When IrAlCu₆ intermetallic (P4/mmm) is calculated with PET-MAD-S 1.6 (machine-learned potential), the lowest optical-branch frequency at the BZ center (negative for an imaginary mode) is 120.8 cm^-1.

When the cesium indium chloride Cs₃InCl₆ (R3̄) is calculated with GGA-PBEsol, the largest normal-mode wavenumber at the simulation cell's Brillouin-zone center is 266.6 cm^-1.

When Ga4S4TeSe (Imm2) is calculated with HISS, the calculated E_g is 3.4 eV.

We ran HISS on Pb₃CdSe₃Te (R3m) and found that its average volume per atom is 32 Å³/atom.

When Sc₃CuIn₂Al₃ intermetallic (P6̄2m) is calculated with GGA-PBEsol, the lowest optical-branch frequency at the BZ center (negative for an imaginary mode) is 106.1 cm^-1, the basal-plane resistivity due to electron-phonon scattering at 300 K is 29.86 μΩ cm, the phonon-limited electrical resistivity ρ_c at 300 K is 84.30 μΩ cm, the e-ph coupling constant is 0.342 and the electron MFP at 300 K is 6.103 nm.

We ran r²SCAN on BaBS₃ (P1) (remark: doubtful) and found that its hole effective mass (harmonic mean over directions) is 1.910 m_0.

When Cu₂MgSiS₄ (I4̄2m) is calculated with r²SCAN (remark: without LO-TO splitting), the highest Γ-point phonon frequency is 503 cm^-1.

When Zn₂CdMgBa₂Se₆ (C2/m) (-0.8% biaxial strain in the (010) plane) is calculated with optB88-vdW, the calculated minimum direct band gap is 1.861 eV.

We ran r²SCAN on the zirconium gallium nitride Zr₂GaN (P6₃/mmc) and found that its N(E) within ~0.2 eV of E_F is 0.316 states/eV per atom.

When Sr₂Al₃ intermetallic (Fdd2) (on the lattice of Ca2Al3) is calculated with GGA-PBEsol, the e-ph coupling constant is 0.675 and the electron MFP at 300 K is 2.933 nm.

When Al₂Ga₃P₂N₃ (R3m) is calculated with GGA-PBEsol, the average volume per atom is 14 Å³/atom.

When MgHfPtZn (F-43m) is calculated with GGA-PBEsol, the bulk modulus B_0 is 134 GPa.

When ZnCuY₂As₂O₂ (P4̄m2) is calculated with r²SCAN, the E_f is -2.0 eV/atom.

When Y₂S₃ (yttrium sulfide) (C2/c) is calculated with GGA-PBEsol, the ⟨ε_∞⟩ is 6.555 and the mean long-wavelength refractive index is 2.560. As measured, Y2S3 (P21/m) has a refractive index of 2.61 (at 589 nm).

When the sodium lithium nitride Na₂LiN₉ (C2/m) is calculated with HSE, the calculated minimum direct band gap is 5.325 eV.

We ran HSE12 on La₃Fe₂RuCo₆ intermetallic (C2/m) and found that its N(E) within ~0.4 eV of E_F is 0.472 states/eV per atom, its spin polarisation near the Fermi level is -19.78 %, its largest on-site spin moment is 3.176 μB and its excess enthalpy over a mechanical mixture of R3̄m LaRuCo₂ and R3̄m LaFeCo₂ is -0.139 meV atom⁻¹.

We ran r²SCAN on rock-salt magnesium sulfide and found that its average volume per atom is 18 Å³/atom. In the lab, it shows a volume of 17.61 Å³/atom (diffraction).

When PNO (I212121) is calculated with LMBJ, the calculated E_g is 7.2 eV.

We ran LMBJ on SnHf₂GeO₈ (Cmm2) and found that its hole effective mass (harmonic mean over directions) is 2.190 m_0.

When MgPbHg2S4 (I-42m) is calculated with GGA-PBEsol (remark: without LO-TO splitting), the highest Γ-point phonon frequency is 324 cm^-1.

When the barium gallium lead oxide BaGa₂PbO₆ (R3̄) is calculated with r²SCAN, the average volume per atom is 16 Å³/atom.

We ran DFT-LDA on CaAg₃Au₂ intermetallic (Imm2) (remark: doubtful: it includes the strain energy of another functional's geometry) and found that its excess enthalpy over a mechanical mixture of F4̄3m CaAu₅ and F4̄3m CaAg₅ is -45.52 meV atom⁻¹.

We ran GGA-PBEsol on HgSbP (R3m) (on the lattice of HgAsP) and found that its average distance from the Sb site to its 3 nearest neighbors is 2.525 angstrom.

We ran HSE on Cd₅SSe₃Te (R3m) (at 2 GPa) (remark: without LO-TO splitting) and found that its highest Γ-point phonon frequency is 289 cm^-1.

When the potassium sodium indium iodide K₂NaInI₄ (P2/m) (+0.75% uniaxial strain along [010]) is calculated with DFT-LDA, the calculated E_g is 2.5 eV.

We ran optB88-vdW on half-Heusler PtHfGe (+2.4% uniaxial strain along [001]) and found that its lowest optical-branch frequency at the BZ center (negative for an imaginary mode) is 166.5 cm^-1.

When the lanthanum platinum germanide LaPtGe (P6₃/mmc) is calculated with MACE-MPA-0 (machine-learned potential), the E_f is -1.1 eV/atom.

When In₆AsPS₄ (C2/m) is calculated with SOGGA11, the average volume per atom is 22 Å³/atom.

We ran r²SCAN on ScN (scandium nitride) (R3m) (remark: without LO-TO splitting) and found that its highest Γ-point phonon frequency is 689 cm^-1. As measured, ScN (Fm-3m) has a highest zone-centre phonon of 340.7 cm⁻¹ (film, spectroscopic ellipsometry).

When V3PtB4 (Pmmm) is calculated with GGA-PBEsol, the average volume per atom is 9 Å³/atom.

When SnHgNa₂Se₂S₂ (C2) is calculated with r²SCAN, the hole effective mass (harmonic mean over directions) is 0.642 m_0, the G_VRH is 7.36 GPa, the Young's modulus (Voigt–Reuss–Hill average) is 20.24 GPa, the largest normal-mode wavenumber at the simulation cell's Brillouin-zone center is 336.1 cm^-1, the excess enthalpy over a mechanical mixture of I4̄ Na₂HgSnSe₄ and I4̄ Na₂HgSnS₄ is 1.893 meV atom⁻¹ and the Poisson's ratio (Voigt–Reuss–Hill average) is 0.375.

When the ruthenium tungsten oxide RuWO₄ (I4₁md) is calculated with DFT-LDA, the N(E) within ~0.4 eV of E_F is 0.215 states/eV per atom.